First-principles data

Crystal  Space group  Case  Theory  Remark  Result  lab value
CrNiAs  P-62m  -1.5% strain applied along the [11-20] axis  MACE-MPA-0 (machine-learned potential)  -  volume 13.4 Å³/atom  unstrained CrNiAs (P-62m): volume 13.09 Å³/atom (diffraction)
Pt2Ni2Ga3Al3  Pm  +3% equibiaxial strain in (001)  SevenNet-l3i5 (machine-learned potential)  -  energy relative to the unstrained cell 14.55 meV/atom; mean in-plane stress, positive in tension 4.959 GPa  -
PbGeO2Te  I4mm  -  r²SCAN+rVV10  doubtful: it relaxed to a cell whose proportions differ from the given one's by over 8%  volume 19.3 Å³/atom  -
Ni2HgSe3  P-3m1  -  PET-OMat-S (machine-learned potential)  -  elastic constant C44 10.44 GPa; Poisson's ratio (Hill average) 0.321; longitudinal speed of sound in a polycrystal 2.924 km/s; transverse speed of sound in a polycrystal 1.501 km/s; elastic Debye temperature 184.9 K  -
rock-salt MgSe  Fm-3m  -  PBE+D3(BJ)  -  mean electron mass 0.29 m_e  -
ZrNb5C6  C2/m  -  r²SCAN  -  mean distance from the Nb site to its 6 nearest neighbours 2.254 Å  -
Ta2Mo2Co11Ni  Amm2  -2.25% equibiaxial strain in (001)  GGA-PBEsol  -  density of states within about 0.4 eV of the Fermi level 0.885 states/eV per atom; spin polarisation near the Fermi level -4.79 %; largest spin moment on one atom 0.226 μB; mean in-plane stress, positive in tension -12.52 GPa  -
Zr2WTiO8  Pm  -  r²SCAN+rVV10  -  net moment 0.17 μB/atom  -
TaW2N3  P-6m2  -  PET-OMAD-S (machine-learned potential)  -  bulk modulus 347 GPa  -
SnSi2Ge3  I-4m2  +1.5% biaxial strain in the (001) plane  GFN1-xTB (tight binding)  -  energy relative to the unstrained cell 3.264 meV/atom; mean in-plane stress, positive in tension 1.395 GPa  -
Cs2Zn3N2Se  P6/mmm  under 4.5 GPa pressure  GGA-PBE  -  volume 26.4 Å³/atom  -
HfNi2Si2  I4/mmm  +1% equibiaxial strain in (001)  PET-OMAD-S (machine-learned potential)  -  energy relative to the unstrained cell 1.197 meV/atom; mean in-plane stress, positive in tension 1.483 GPa  -
Ga4Sb3Bi  Pmm2  -  DFT-LDA  -  volume 28.5 Å³/atom  -
In4NPAs2  Cm  +2.4% biaxial strain in the (001) plane, other dimensions held  GGA-PBEsol  -  energy relative to the unstrained cell 11.81 meV/atom; mean in-plane stress, positive in tension 3.240 GPa  -
In2GaAlO6  R3  -  GGA-PBEsol  -  volume 10.6 Å³/atom  -
Hf3Zr2N5  R-3m  -1.5% (0001) biaxial strain, out-of-plane dimension fixed  GGA-PBE  -  density of states within about 0.2 eV of the Fermi level 0.325 states/eV per atom; mean in-plane stress, positive in tension -9.698 GPa  -
wurtzite InSb  -  +0.75% strain applied along the [1-100] axis  DFT-LDA  -  lowest optical phonon at the zone centre (negative if imaginary) 29.97 cm⁻¹  -
CdMgSSe  P3m1  +1.5% uniaxial strain along [1-100]  GGA-PBE  -  volume 26.4 Å³/atom  -
Li2PbPBi  P4mm  -  PET-MAD-S 1.6 (machine-learned potential)  -  volume 24.7 Å³/atom  -
Cu2HgCl4  I-42m  -  PBEsol0  -  theoretical band gap 1.57 eV  -
vacancy-ordered double perovskite Cs2SnCl6  Fm-3m  -  GW (G₀W₀@PBE)  -  theoretical smallest direct gap 5.255 eV  band gap 3.9 eV (vacancy-ordered double perovskite)
SnHfSiO6  P2  -  SevenNet-l3i5 (machine-learned potential)  -  volume 20.5 Å³/atom  -
OsAl2  I4/mmm  +1.6% (001) biaxial strain, out-of-plane dimension fixed  PET-OMAD-S (machine-learned potential)  -  energy relative to the unstrained cell 9.125 meV/atom; mean in-plane stress, positive in tension 6.388 GPa  -
WMoAl10  P312  -  EAM (force field)  -  bulk modulus 69 GPa  -